First-principles data

Task: estimate the DFT-LDA result for GaAl3P2As2 (R3m).
Answer: cell volume per atom 21.2 Å3/atom

Q: What does HSE06 hybrid DFT give for ZnCrO3 (R-3)?
A: The calculated bandgap is 0.00 eV.

Q: What does HSE06 hybrid DFT give for Cu2ZrP2 (P-3m1) (remark: without LO-TO splitting)?
A: The highest phonon wavenumber at q = 0 (without LO–TO splitting) is 345 cm^-1.

Task: estimate the HSE06 hybrid DFT result for NbPdGa (P63/mmc).
Answer: electronic density of states near the Fermi level (within about 0.2 eV) 0.599 states/eV per atom

Task: estimate the r2SCAN+SOC result for Ag2Hg2P2Se7S (P1) (remark: doubtful: it includes the strain energy of another functional's geometry).
Answer: mixing enthalpy with respect to Pc AgHgPS4 and Pc AgHgPSe4 2.191 meV atom⁻¹

Q: What does SCAN0 give for α-LiMgN (F-43m)?
A: The calculated bandgap is 4.64 eV.
In the lab, LiMgN (alloy, Fm-3m) shows a band gap of 3.3 eV.

Q: What does SCAN give for ZrTaSn (P4/nmm) (remark: doubtful: it includes the strain energy of another functional's geometry)?
A: The enthalpy of formation is -0.46 eV atom⁻¹.

Task: estimate the PET-MAD-S 1.6+D3(BJ) (machine-learned potential) result for Se (P21) (remark: doubtful).
Answer: cell volume per atom 28.5 Å3/atom
Experiment gives Se (P21/c) a volume of 29.81 Å³/atom (299 K, diffraction).

Task: estimate the DFT (PBEsol) result for CuAgHgSnSe2Te2 (C2) (under biaxial strain of +0.8% in the (010) plane) (remark: without LO-TO splitting).
Answer: highest phonon wavenumber at q = 0 (without LO–TO splitting) 199 cm^-1

Q: What does HSE06 hybrid DFT give for Te2O2I7F (P1)?
A: The calculated bandgap is 1.95 eV.

Q: What does PET-OMat-S (machine-learned potential) give for NbRuNiAl (I-4m2) (pressure: 2 GPa) (remark: without LO-TO splitting)?
A: The highest phonon wavenumber at q = 0 (without LO–TO splitting) is 327 cm^-1.

Q: What does vdW-DF2 give for Ru2GaP (P4/mmm)?
A: The θ_D from the mean sound velocity is 319.3 K.